DFT results

Calculations on a 2D form of orthorhombic HfTe<sub>5</sub> in Cmcm, no. 63 (number of layers: 2) with HSE06 (remark: doubtful: the step to a band edge, which was taken from another method's bands, may not hold here) yield a calculated bandgap energy of 0.00 eV. When bulk HfTe5 (Cmcm) is measured, the band gap is 0.03 eV (single crystal, Arrhenius fit of resistivity).
Calculations on a (100)-oriented tetragonal Si<sub>5</sub>C surface in I-4m2, no. 119 (3.6 Å thick hydrogen-passivated film) with PBE+D3 yield a calculated bandgap energy of 1.00 eV.
Calculations on trigonal MoSSe in P-3m1, no. 164 with PBEsol yield a calculated bandgap energy of 0.50 eV. As measured, MoSSe (P3m1) has an optical gap of 1.68 eV (film, 1 layer, photoluminescence).
With HSE06, we obtain for cubic ordered Al<sub>0.75</sub>Ga<sub>0.25</sub>As in P-43m, no. 215 a calculated bandgap energy of 1.70 eV. In experiments on Al0.75Ga0.25As (alloy, F-43m), the band gap is 2.0 eV (300 K, indirect, Schottky barrier photoresponse).
With HSE06, we obtain for rhombohedral NaScNCl in R3m, no. 160 a calculated bandgap energy of 4.72 eV.
Calculations on trigonal FeGa<sub>2</sub>S<sub>4</sub> with LDA yield a calculated bandgap energy of 0.00 eV.
With PBEsol, we obtain for the (100) surface of D022-TiGa3 in I4/mmm (3.7 Å film) a calculated bandgap energy of 0.00 eV. When bulk TiGa3 (tetragonal, I4/mmm) is measured, the band gap is 0 eV (a metal, no gap).
With HSE06, we obtain for NaYbS2 in R-3m (remark: 4f levels left out) a calculated bandgap energy of 3.29 eV. Measurements on it find a band gap of 2.7 eV (optical absorption).
With PBE, we obtain for trigonal Ti<sub>2</sub>NCl in P-3m1, no. 164 a calculated bandgap energy of 0.00 eV.
Calculations on the (110) surface of CoGe in Pm-3m (10.2 Å film) with PBEsol yield a calculated bandgap energy of 0.00 eV. Measurements on bulk CoGe (P213) find a band gap of 0 eV (metallic, no gap).
With HSE06, we obtain for a (100)-oriented film of NaZnSb (~11 Å thick, outermost Na replaced by In) a calculated bandgap energy of 0.00 eV.
With PBEsol, we obtain for a (10-11)-oriented trigonal RuIr surface in P-3m1, no. 164 (t<sub>film</sub> = 9.1 Å) a calculated bandgap energy of 0.00 eV.
With optB88-vdW, we obtain for monoclinic BeGeAsP in Pm, no. 6 a calculated bandgap energy of 0.00 eV.
Calculations on monoclinic Na<sub>3</sub>Li<sub>3</sub>Cl<sub>4</sub>I<sub>2</sub> in P2/m, no. 10 with HSE06@PBE yield a calculated bandgap energy of 3.97 eV.
Calculations on trigonal ordered In<sub>0.5</sub>Al<sub>0.5</sub>N in P3m1, no. 156 with HSE06@PBE yield a calculated bandgap energy of 2.06 eV. As measured, In0.5Al0.5N (alloy, wurtzite, P63mc) has an optical gap of 2.56 eV (film, sputtered on sapphire, degenerate n-type 10^20-10^21 cm-3, Burstein-Moss shifted).
With rev-vdW-DF2, we obtain for a 2D form of alpha-GeSe (1 ML) a calculated bandgap energy of 1.14 eV. In experiments on GeSe (Pnma), the band gap is 1.26 eV (nanostructure, 4 layers, diffuse reflectance).